Task: estimate the PET-OMat-S (machine-learned potential) result for BaMnSn2 in I4/mmm.
Answer: volume 31.7 Å³/atom

Task: estimate the DFT-PBE result for La2NiAl8 in P4/mmm ([001], [110] shear strain component = +3.38%).
Answer: DOS near E_F (about ±0.4 eV) 0.399 states/eV per atom, strain energy per atom 3.125 meV/atom and shear stress σ_s 1.482 GPa

Q: What does DFT (r2SCAN) give for ordered InSbSe1.5Te1.5 in Imm2 (-3% axial strain in the [001] direction)?
A: The distance from tellurium to the furthest atom in its first coordination sphere is 3.273 Å and the average strain perpendicular to the loading direction is 0.986 %.

Task: estimate the LDA (VWN) result for AuBiH4 in Cmmm (external pressure of 4.5 GPa).
Answer: DOS near E_F (about ±0.2 eV) 0.208 states/eV per atom

Q: What does DFT-PBE give for ordered Hf0.5Zr1.5MoN3 in P-3m1 (under biaxial strain of -0.5% in the (11-20) plane)?
A: The DOS near E_F (about ±0.4 eV) is 0.414 states/eV per atom.

Q: What does DFT (LDA) give for SrPbZr2O6 in Pmm2 (-3.6% axial strain in the [010] direction)?
A: The calculated direct band gap is 3.480 eV.

Q: What does DFT-PBE give for cotunnite-type SrH2 in Pnma (-3.6% (001) biaxial strain, out-of-plane dimension fixed)?
A: The average electron effective mass is 0.58 m0.

Task: estimate the DFT-PBEsol result for ordered Hf0.5Ti0.5N in P4/mmm (external pressure of 7.5 GPa).
Answer: volume strain ε_V -2.426 %

Q: What does PBE+D3(BJ) give for CaZrO2I2 in P4mm?
A: The average electron effective mass is 0.79 m0.

Task: estimate the PET-OMat-S (machine-learned potential) result for CuNiSn in I4/mmm.
Answer: shear modulus (VRH average) 48.03 GPa, modulus of elasticity (Hill average) 127.0 GPa, elastic stiffness coefficient c11 158.1 GPa, elastic stiffness coefficient c12 100.6 GPa, elastic stiffness coefficient c13 96.03 GPa and elastic stiffness coefficient c33 173.0 GPa

Q: What does MACE-MPA-0 (machine-learned potential) give for HfAlN in P31m?
A: The formation energy per atom is -0.78 eV per atom.

Q: What does GFN1-xTB (tight binding) give for MoRu11 in R32?
A: The lowest zone-center optical phonon frequency (negative if imaginary) is 100.6 1/cm.

In experiments on unstrained CoCl2 (R-3m), the optical gap is 3.35 eV (single crystal, charge-transfer absorption edge).
Q: What does rVV10 give for CoCl2 in P-3m1 (at the lattice parameters of CoBr2)?
A: The calculated E_g is 0.67 eV.

Q: What does DFT-PBE give for Ti2PtNiSi4 in Pm (under biaxial strain of -1.6% in the (001) plane)?
A: The calculated E_g is 0.00 eV.

Task: estimate the DFT-PBEsol result for ordered FeS0.25Te0.75 in Pmm2 (under biaxial strain of +1% in the (100) plane) (remark: doubtful).
Answer: distance from tellurium to the furthest atom in its first coordination sphere 2.556 Å and out-of-plane strain ε_⊥ for the (100) orientation -0.362 %

Task: estimate the CHGNet 0.3.0 (machine-learned potential) result for CdNiO2 in R-3m.
Answer: elastic stiffness coefficient c44 21.39 GPa, isotropic Poisson ratio (VRH) 0.415, longitudinal sound velocity v_l (polycrystalline) 4.461 km/s, v_t (polycrystal) 1.702 km/s and Θ_D (elastic) 254.8 K